Computed values

[DFT-PBE] B2 RuHf in Pm-3m (remark: without LO-TO splitting): highest phonon wavenumber at q = 0 (without LO–TO splitting) = 163 cm⁻¹
[DFT (r2SCAN)] Bi2Mg2Ca in P-3m1, uniaxial [0001] strain of +3% (remark: without LO-TO splitting): highest phonon wavenumber at q = 0 (without LO–TO splitting) = 234 cm⁻¹
[PET-MAD-S 1.6 (machine-learned potential)] Ga2PSb in R3m, at the lattice parameters of In2PSb (remark: without LO-TO splitting): highest phonon wavenumber at q = 0 (without LO–TO splitting) = 270 cm⁻¹
[GFN1-xTB (tight binding)] SnSi5Ge6 in C2, -2% equibiaxial strain in (010) (remark: without LO-TO splitting): highest phonon wavenumber at q = 0 (without LO–TO splitting) = 356 cm⁻¹
[MACE-MPA-0 (machine-learned potential)] Ni3PdSi4 in Pm (remark: without LO-TO splitting): highest phonon wavenumber at q = 0 (without LO–TO splitting) = 374 cm⁻¹
[DFT-PBEsol] RbBr2F in P4/mmm (remark: without LO-TO splitting): highest phonon wavenumber at q = 0 (without LO–TO splitting) = 279 cm⁻¹
[PET-MAD-S 1.6 (machine-learned potential)] Zn4S3Te in Cm (remark: without LO-TO splitting): highest phonon wavenumber at q = 0 (without LO–TO splitting) = 307 cm⁻¹
[PET-OMat-S+D3(BJ) (machine-learned potential)] WS2, nanosheet (remark: without LO-TO splitting): highest phonon wavenumber at q = 0 (without LO–TO splitting) = 432 cm⁻¹
[rev-vdW-DF2] InBNP in P3m1 (remark: without LO-TO splitting): highest phonon wavenumber at q = 0 (without LO–TO splitting) = 980 cm⁻¹
[MACE-MPA-0+D3(BJ) (machine-learned potential)] Zr3HfO8 in Cm (remark: without LO-TO splitting): highest phonon wavenumber at q = 0 (without LO–TO splitting) = 790 cm⁻¹
[DFT (LDA)] SnSiO4 in Cmmm, -1% equibiaxial strain in (001) (remark: without LO-TO splitting): highest phonon wavenumber at q = 0 (without LO–TO splitting) = 863 cm⁻¹
[PET-OMat-S (machine-learned potential)] ScN in P63mc, on the lattice of InN (remark: without LO-TO splitting): highest phonon wavenumber at q = 0 (without LO–TO splitting) = 507 cm⁻¹ [measured: ScN (Fm-3m): highest zone-centre phonon 340.7 cm⁻¹ (film, spectroscopic ellipsometry)]
[WC] BaGeF6 in R-3m (remark: without LO-TO splitting): highest phonon wavenumber at q = 0 (without LO–TO splitting) = 582 cm⁻¹
[DFT (r2SCAN)] GeSiO4 in Cmmm, +4.5% shear strain between [001] and [010] (remark: without LO-TO splitting): highest phonon wavenumber at q = 0 (without LO–TO splitting) = 908 cm⁻¹
[DFT-PBEsol] Ca2Rb2AsSb in P4mm (remark: without LO-TO splitting): highest phonon wavenumber at q = 0 (without LO–TO splitting) = 208 cm⁻¹
[DFT (r2SCAN)] Ga2PAs in P-4m2, -0.5% biaxial strain in the (100) plane (remark: without LO-TO splitting): highest phonon wavenumber at q = 0 (without LO–TO splitting) = 369 cm⁻¹
[PET-MAD-S 1.6 (machine-learned potential)] CsRbCl2 in P4/mmm (remark: without LO-TO splitting): highest phonon wavenumber at q = 0 (without LO–TO splitting) = 157 cm⁻¹
[r2SCAN+D3(BJ)] cubic ZnRbF3 (remark: without LO-TO splitting): highest phonon wavenumber at q = 0 (without LO–TO splitting) = 386 cm⁻¹
[MACE-MPA-0 (machine-learned potential)] Al2CrN3 in Pmmn (remark: not the ground state; without LO-TO splitting): highest phonon wavenumber at q = 0 (without LO–TO splitting) = 655 cm⁻¹
[DFT (r2SCAN)] HfSiSe in P4/nmm, -2% equibiaxial strain in (001) (remark: doubtful: it relaxed to a cell whose proportions differ from the given one's by over 8%; without LO-TO splitting): highest phonon wavenumber at q = 0 (without LO–TO splitting) = 332 cm⁻¹
[GFN1-xTB (tight binding)] Ti2S3Se in P3m1 (remark: doubtful: it relaxed to a cell whose proportions differ from the given one's by over 8%; without LO-TO splitting): highest phonon wavenumber at q = 0 (without LO–TO splitting) = 344 cm⁻¹
[MACE-MPA-0+D3(BJ) (machine-learned potential)] Ti2N2O in Cmc21 (remark: without LO-TO splitting): highest phonon wavenumber at q = 0 (without LO–TO splitting) = 750 cm⁻¹
[DFT-PBEsol] cubic Laves phase LaAl2 in Fd-3m, at 1.5 GPa (remark: without LO-TO splitting): highest phonon wavenumber at q = 0 (without LO–TO splitting) = 339 cm⁻¹
[SevenNet-0 (machine-learned potential)] LuRu2Si2 in I4/mmm, on the lattice of LaRu2Si2 (remark: without LO-TO splitting): highest phonon wavenumber at q = 0 (without LO–TO splitting) = 307 cm⁻¹
[PET-OMat-S (machine-learned potential)] PtCoSi2 in Pmn21 (remark: without LO-TO splitting): highest phonon wavenumber at q = 0 (without LO–TO splitting) = 468 cm⁻¹
[DFT-PBE] HgCdS2 in P3m1, -3.6% biaxial strain parallel to (10-10), zero out-of-plane strain (remark: without LO-TO splitting): highest phonon wavenumber at q = 0 (without LO–TO splitting) = 322 cm⁻¹
[DFT (LDA)] B2 CoFe in Pm-3m (remark: without LO-TO splitting): highest phonon wavenumber at q = 0 (without LO–TO splitting) = 238 cm⁻¹
[MACE-MPA-0 (machine-learned potential)] Cu3IrNb4 in P4/mmm (remark: without LO-TO splitting): highest phonon wavenumber at q = 0 (without LO–TO splitting) = 224 cm⁻¹
[SevenNet-0 (machine-learned potential)] Zn5CuO6 in P3m1 (remark: without LO-TO splitting): highest phonon wavenumber at q = 0 (without LO–TO splitting) = 516 cm⁻¹
[GFN1-xTB (tight binding)] CoNi4Si10 in I4/m (remark: doubtful: it relaxed to a cell whose proportions differ from the given one's by over 8%; without LO-TO splitting): highest phonon wavenumber at q = 0 (without LO–TO splitting) = 340 cm⁻¹
[DFT-PBEsol] Cu3Rh in Cmmm (remark: without LO-TO splitting): highest phonon wavenumber at q = 0 (without LO–TO splitting) = 278 cm⁻¹
[DFT-PBEsol] PtSnSe4, nanosheet, biaxial in-plane strain ε = +1% (remark: without LO-TO splitting): highest phonon wavenumber at q = 0 (without LO–TO splitting) = 234 cm⁻¹